First-principles data

HSE06+D3 predicts that triclinic C₈H₉NOS (space group P1̄) has a lattice parameter along the a axis of 5.761 Å, a cell length b of 8.196 Å, a cell parameter along the c axis of 9.648 Å, a theoretical density of 1.387 g/cm3, an avg. NN distance rNN of 1.146 Å and a minimum distance from S to its nearest neighbors of 1.666 Å.

PET-MAD-S 1.6 (machine-learned potential) gives orthorhombic In₂LaPt (space group Cmcm) a mean atomic volume of 23.6 Å³ per atom.

TASK gives monoclinic KFeSe₂ (space group C2/c) (under biaxial strain of -0.75% in the (001) plane) a highest spin moment of any atom of 3.567 μ_B. Measurements on unstrained KFeSe2 (C2/c) find an ordered moment of 3 μB (powder, for Fe, neutron diffraction).

rVV10 gives monoclinic Zn₂Pb₄I₁₁Br (space group Pm) an enthalpy of formation of -0.93 eV/atom.

AM05 predicts that cubic AlMo₂Mn (space group F4̄3m) (remark: not the ground state) has a mean density of states in a window of roughly ±0.2 eV centred on EF of 0.873 states/eV per atom, an average band velocity magnitude at EF of 2.710 10⁵ m/s, a degree of spin polarisation around EF of -40.87 % and a highest spin moment of any atom of 1.665 μ_B.

HSE predicts that trigonal GaB₂NAs₂ (space group P3m1) has an enthalpy of formation of -0.24 eV/atom.

MS0 gives CaYSe2 (space group P4/mmm) a mean density of states in a window of roughly ±0.2 eV centred on EF of 0.306 states/eV per atom, an average band velocity magnitude at EF of 7.664 10⁵ m/s and a total energy with respect to the R3̄m structure of 4.44 meV per atom.

MS1 predicts that hexagonal titanium diselenide (TiSe₂) (space group P6₃mc) (-3% (0001) biaxial strain, out-of-plane dimension fixed) has a mean density of states in a window of roughly ±0.2 eV centred on EF of 0.270 states/eV per atom.

HSE predicts that MgHg2S3 (space group Cm) (Cm order) has a theoretical density of 5.806 g/cm3, an avg. NN distance rNN of 2.500 Å, a lattice parameter along the a axis of 7.158 Å, a cell length b of 12.40 Å, a cell parameter along the c axis of 7.135 Å and a β angle of the conventional unit cell of 109.5 deg.

PET-OMAD-S (machine-learned potential) gives ScPt5Pb2 (space group I4/mmm) a second-order elastic constant C44 of 19.95 GPa, a νH of 0.287, a polycrystalline longitudinal sound velocity of 2.690 km s⁻¹, an aggregate shear-wave velocity VS of 1.470 km s⁻¹ and a Debye temperature from elastic constants of 180.7 K.

r²SCAN predicts that Zr2PtNiSi2 (space group R3m) has a theoretical density of 7.730 g/cm3, an avg. NN distance rNN of 2.534 Å, a lattice parameter along the a axis of 4.213 Å, a cell parameter along the c axis of 20.64 Å and an average distance from the Zr site to its first coordination shell of 2.738 Å.

r²SCAN gives La2Zr2O7 (space group Fd-3m) (-1.2% biaxial strain in the (111) plane) (remark: doubtful) a mh* (harmonic average over directions) of 0.830 m0.

SevenNet-l3i5 (machine-learned potential) predicts that InAl5AsSb5 (space group P3m1) (remark: without LO-TO splitting) has a highest optical phonon frequency at Γ of 327 cm^-1.

GGA-PBEsol predicts that tetragonal Mg₂GdAg (space group I4/mmm) (at p = 3 GPa) has a mean density of states in a window of roughly ±0.4 eV centred on EF of 0.960 states/eV per atom and a highest spin moment of any atom of 7.164 μ_B.

HSE predicts that monoclinic tin(II) oxalate (SnC₂O₄) (space group C2/c) (under biaxial strain of -0.5% in the (001) plane) has a calculated minimum vertical band gap of 3.746 eV.

GGA-PBEsol predicts that RuNi3Pt2 (space group P3m1) (on the lattice of RuNi3Cu2) has a net magnetization of 0.22 Bohr magnetons per atom.